DFT results

Formula & Space group & System & Theory & Volume [Å³ per atom] & expt. \\
\hline
L10 PtFe & - & - & MS2 & 13.6 & volume = 13.70 Å³/atom (diffraction) \\
Sc2TaNbRu4 & P4/mmm & 1/1 superlattice & PBEsol & 15.5 & - \\
Pb4TeSSe2 & P4mm & 1 + 1 superlattice & PBEsol & 29.3 & - \\
Ga2AlInP4 & P-42m & 1/1 superlattice & PBE & 22.1 & - \\
LaYLuAlO6 & R3 & 1 + 1 superlattice & PBEsol & 13.2 & - \\
Pb2SeTe & R-3m & - & PBEsol & 30.8 & - \\
Mn6ZnHgCN & P4mm & 1/1 superlattice & PBE & 12.3 & - \\
FeNiB2 & Pmn21 & - & PBE & 7.9 & - \\